First-principles data

With GGA-PBEsol, we obtain for Pb2SnSe3 (P-3m1, #164) a lowest zone-center optical phonon frequency (negative if imaginary) of 42.70 cm^-1.
Calculations on HgBeS2 (P-4m2, #115) (uniaxially strained by -2.25% along [001], zero transverse strain) with HSE yield a calculated band-gap energy of 2.09 eV.
With DFT-LDA, we obtain for HfTiS4 (P-3m1) a V/N of 19.0 Å^3/atom.
Experiment gives TaLuO4 (P2/c) a volume of 11.92 Å³/atom (diffraction). Calculations on TaLuO4 (Cmc2_1, #36) with HSE yield a V/N of 13.1 Å^3/atom.